Crystal & Symmetry & System & Method & Result & experimental value \\
\hline
Sr$_2$Pd$_2$N & Pmmm, orthorhombic & - & r2SCAN meta-GGA & E$_{form}$ -0.6 eV per atom & - \\
MgPtIr$_2$O$_6$ & Cmmm, orthorhombic & - & r2SCAN meta-GGA & calculated density 10.34 g/cm³; cohesive energy of the solid 5.05 eV per atom; total DOS at the Fermi energy 0.329 per eV per atom & - \\
NdPtAsO & P4/nmm, tetragonal & - & r²SCAN+rVV10, from the Fermi surface & average plasma frequency 4.31 eV & - \\
Ba7B16O31 & C2 & - & r2SCAN meta-GGA & highest phonon frequency at Γ with the non-analytical term correction 1567 cm⁻¹ & - \\
Pt$_3$CuAl$_8$ & P4/mmm, tetragonal & - & r²SCAN, for the best-conducting or the mean polarisation & lowest plasmon resonance energy (max-conductivity or avg. polarization) 17.51 eV & - \\
PtBe$_2$ & Fm$\bar{3}$m, cubic & - & r2SCAN meta-GGA & net magnetic moment μ 0.0 Bohr magnetons per atom & - \\
potassium metaphosphate & Pnma, orthorhombic & - & DD-r²SCANH & smallest vertical gap relative to the band gap E$_g$, both from DD-r2SCANH 0.00 eV & - \\
rubidium fluosilicate & Fm$\bar{3}$m, cubic & - & HSE06, on the structure from r²SCAN+rVV10, of the electrons alone, at long wavelengths & HSE06 refractive index 1.376; birefringence Δn calculated with HSE06 0.000 & refractive index 1.3534 (at 589 nm) \\
molybdic oxide & P31c, trigonal & - & r²SCAN+rVV10 & atomic volume 15 Å³/atom & MoO3 (Pnma): volume 12.69 Å³/atom (diffraction) \\
monoclinic Ta₂ReS₆ & Cm & - & rev-vdW-DF2 & computed E$_g$ 0.0 eV & - \\
Ba$_3$In$_2$P$_4$ & C2/c, monoclinic & temperature: 300 & Boltzmann equation in PET-MAD, on a structure that the potential relaxed and DFT didn't & orientationally averaged κ$_{ph}$ at T = 300 K from the BTE with MLIP force constants 1.42 W/(m·K); maximum directional lattice thermal conductivity κ$_{lat}$ at T = 300 K (BTE with MLIP force constants) 1.58 W/(m·K); κ$_L$ along the lowest-κ direction at 300 K (MLIP, BTE) 1.25 W/(m·K); lattice thermal conductivity anisotropy ratio κ$_{max}$/κ$_{min}$ at 300 K (BTE, machine-learned potential) 1.26; Tr(κ$_L$)/3 of the isotope-pure crystal at 300 K from the phonon Boltzmann equation with an ML interatomic potential 1.43 W/(m·K); average fractional linewidth Γ/ω at T = 300 K from the phonon BTE with an ML potential 2.0 % & - \\
La$_6$MoO$_{12}$ & R$\bar{3}$, rhombohedral & - & r2SCAN meta-GGA & atomic volume 16 Å³/atom & - \\